DFT results

Q: What does DFT-r2SCAN give for AsGa3N2 (space group P3m1, #156)?
A: The volume is 15 Å³ per atom.

Task: estimate the LDA+SOC result for AsTi (space group P-6m2, #187) (-3% biaxial strain parallel to (0001)).
Answer: theoretical band gap 0.0 eV
Measurements on unstrained AsTi (P63/mmc) find a band gap of 0 eV (metallic, no gap).

Task: estimate the DFT-r2SCAN result for C3HfZr2 (space group P3m1, #156) (+1.6% biaxial strain parallel to (0001)).
Answer: volume 17 Å³ per atom

Task: estimate the DFT-PBEsol result for AuCdCsTe2 (space group Cmme, #67) (remark: doubtful).
Answer: electron effective mass 0.38 electron masses

Task: estimate the rev-vdW-DF2 result for InGaAl2N4 (space group R-3m) (+1% biaxial strain in the (0001) plane).
Answer: theoretical smallest direct gap 2.284 eV

Task: estimate the DFT (LDA) result for MnNi7 (space group Fm-3m, #225).
Answer: magnetic moment 0.9 μB per atom

Task: estimate the DFT-PBEsol result for Al2Te3 (space group I41md, #109).
Answer: formation energy -0.4 eV per atom
When Al2Te3 (phase not stated) is measured, the formation enthalpy is -78 kcal/mol (298 K, combustion microbomb calorimetry).

Q: What does SevenNet-0 (machine-learned potential) give for OSc6Y2 (space group Fm-3m, #225) (remark: without LO-TO splitting)?
A: The highest zone-center phonon is 281 cm⁻¹.

Q: What does DFT (LDA) give for InNbTiZn (space group P4mm, #99)?
A: The formation energy is -0.2 eV per atom.

Task: estimate the rVV10 result for In3Te4 (space group R-3m, #166) (ε_biax = +1% in the (0001) plane, all other strains zero) (remark: without LO-TO splitting).
Answer: highest zone-center phonon 135 cm⁻¹

Task: estimate the DFT-PBEsol result for WNbCSn (space group P-3m1).
Answer: density of states within about 0.2 eV of the Fermi level 0.546 states/eV per atom, shear modulus (Hill average) 75.13 GPa, Young's modulus (Hill average) 199.7 GPa, elastic constant C11 281.5 GPa, elastic constant C12 140.8 GPa and elastic constant C13 151.6 GPa

Q: What does BEEF-vdW give for NbRuC (space group P3m1)?
A: The volume is 13 Å³ per atom.